DFT results

formula, space group, system, method, remark, result, observed
Pt8CuAg, P4/m, -, PBEsol, -, D(E) averaged from about 0.2 eV below to about 0.2 eV above EF 1.247 states/eV per atom, -
Ba1 Cd1 In1, C2/m, -, PET-OMat-S (machine-learned potential), -, frequency of the lowest Γ-point optical mode (negative values denote imaginary frequencies) 45.17 1/cm, -
Hg2 Mg1 Pb2 Te5, Imm2, -, PBEsol, -, E_form -0.23 eV per atom, -
Ba1 Li1 Se3 Y1, Cmcm, -, r2SCAN, -, E_form -2.14 eV per atom, -
BaCaMg4P4, Cmme, -, PBEsol, -, E_form -0.83 eV per atom, -
C14H8S2, P21/c, -, HSE06+D3(BJ), -, average volume per atom 10.8 Å³ per atom, "volume = 11.02 Å³/atom (123 K, diffraction)"
Be1 Li2 Se4 Sn1, I-4, -, r2SCAN, doubtful, CBM effective mass 0.37 m_e, -
As4 Ca1 Ga2 Sr2, C2/m, -3.6% biaxial strain in the (001) plane, HSE06, -, calculated lowest direct band-gap energy E_dir 0.442 eV, -
Ga1 Ni5 P1, P4/mmm, -, PBEsol, -, D(E) averaged from about 0.2 eV below to about 0.2 eV above EF 0.179 states/eV per atom, -
Ge6 Ta1 V2, C222, -, PBEsol, -, average volume per atom 14.8 Å³ per atom, -
Co1 Fe1 Si1, P3m1, -, MGGAC, -, calculated band gap Eg 0.00 eV, -
Ag1 Cu1 Se4 Y2, Pm, -2.4% biaxial strain in the (001) plane, PBEsol, -, hole effective mass (harmonic mean over directions) 0.306 m_e; strain energy 9.750 meV atom⁻¹; average in-plane stress (σxx + σyy)/2 (tensile > 0) -2.729 GPa, -
Ag4 Mn1 Pd3, Immm, -, MACE-MPA-0 (machine-learned potential), without LO-TO splitting, top zone-centre optical mode 186 1/cm, -
Au2 Ge1 Hg1 S3 Se1, Cm, -, r2SCAN, doubtful, CBM effective mass 0.43 m_e, -
W5Ta, P4/mmm, -, SCAN, -, average volume per atom 15.8 Å³ per atom, -
Li4 Lu1, I4/m, -, PET-OMAD-S (machine-learned potential), -, Hill-averaged shear modulus GH 9.47 GPa; modulus of elasticity (Hill average) 24.13 GPa; C11 30.59 GPa; C12 6.85 GPa; C13 11.23 GPa; C33 45.28 GPa, -